PBEsol run on Cs₄CdNi₃F₁₂ [R3̄m], +3.6% (0001) biaxial strain finished: maximum atom-resolved spin moment = 1.673 μB, strain energy E_s = 9.407 meV/atom, avg. in-plane stress (+ = tension) = 2.747 GPa
PBE+U run on Gd₂PtB₁₀ [Pbam] finished: maximum atom-resolved spin moment = 6.880 μB
PBE run on FeNiTi₂O₆ [R3], -1% (0001) biaxial strain finished: maximum atom-resolved spin moment = 3.669 μB, strain energy E_s = 5.607 meV/atom, avg. in-plane stress (+ = tension) = -2.754 GPa
PBE0 run on ZnFe₂HfO₆ [R3], applied [0001]–[112̄0] shear of +2.25% (remark: doubtful: differences from other cells or methods may come from unequal k-meshes, smearings or other settings) finished: maximum atom-resolved spin moment = 3.962 μB
r2SCAN run on Fe2Tc2O7 [I41/amd] finished: maximum atom-resolved spin moment = 3.860 μB
PBE run on BaCaMn₂O₆ [P4/mmm], +1.5% (001) biaxial strain (remark: not the ground state) finished: maximum atom-resolved spin moment = 2.449 μB, strain energy E_s = 4.671 meV/atom, avg. in-plane stress (+ = tension) = 4.020 GPa
LDA run on LiCrTiO₄ [Imma], +2.4% (010) biaxial strain finished: maximum atom-resolved spin moment = 2.482 μB
PBE run on CeRh₂As₂ [P4/nmm] finished: maximum atom-resolved spin moment = 0.368 μB
r2SCAN run on sarcopside-type Ni3P2O8 [P21/c] finished: maximum atom-resolved spin moment = 1.720 μB
PBEsol+U run on Rb₂MnTe₂ [Ibam], under an applied pressure of 8 GPa finished: maximum atom-resolved spin moment = 4.315 μB
PBE+U run on KMn2F5 [Imma] finished: maximum atom-resolved spin moment = 4.660 μB
r2SCAN run on CaFe₂SiO₆ [Cc] finished: maximum atom-resolved spin moment = 4.080 μB
HSE06 run on NbVO₄ [Cmmm], +2.25% strain applied along the [001] axis finished: maximum atom-resolved spin moment = 1.848 μB
r2SCAN run on Na2NiV2F14 [C2/m] finished: maximum atom-resolved spin moment = 1.770 μB
r2SCAN run on CoNiBr₄, two-dimensional (2D) nanosheet, +2.25% in-plane biaxial strain finished: maximum atom-resolved spin moment = 2.597 μB
PBE run on calcite-type CoCO₃ finished: maximum atom-resolved spin moment = 2.488 μB
rSCAN run on LiCrS₂ [C2/m] finished: maximum atom-resolved spin moment = 2.676 μB; vs measured: LiCrS2 (P-3m1): ordered moment 2.26 μB (powder, for Cr, neutron diffraction)
HSE06 run on CdFePBr, sheet (remark: not the ground state) finished: maximum atom-resolved spin moment = 3.026 μB
r2SCAN run on NaNiNO4 [Pnma] finished: maximum atom-resolved spin moment = 1.660 μB
PBE run on GeCr2O4 [Fd-3m] (remark: not the ground state; doubtful) finished: maximum atom-resolved spin moment = 2.454 μB
PBE+U run on CoVP₂O₈ [P2₁/m] finished: maximum atom-resolved spin moment = 2.760 μB
r2SCAN run on Na₅MnO₅ [C2/c], FM finished: maximum atom-resolved spin moment = 1.953 μB
PBEsol run on double perovskite La2CrFeO6 [R-3] finished: maximum atom-resolved spin moment = 3.758 μB
r2SCAN run on Ba2CoBiO6 [I4/mmm] finished: maximum atom-resolved spin moment = 2.830 μB
LDA run on Fe₂Co₄InAl [R3̄m] finished: maximum atom-resolved spin moment = 2.862 μB
PBE+U run on Ba₂Sr₂Co₃F₁₄ [P6̄2m] finished: maximum atom-resolved spin moment = 2.770 μB
PBEsol run on NiCrO₄ [Pnma] (remark: doubtful) finished: maximum atom-resolved spin moment = 1.429 μB
HSEsol run on Mo₂VWS₈ [P6̄m2] finished: maximum atom-resolved spin moment = 0.966 μB
PBEsol run on CdMnTe2 [R3m] (remark: not the ground state) finished: maximum atom-resolved spin moment = 4.323 μB
rSCAN run on NaLaVO₄ [I4mm], FM finished: maximum atom-resolved spin moment = 0.972 μB
PBE run on Gd2O3 [P-4m2] finished: maximum atom-resolved spin moment = 6.872 μB
PBE+U run on CsCoNiF₆ [Imma] finished: maximum atom-resolved spin moment = 3.260 μB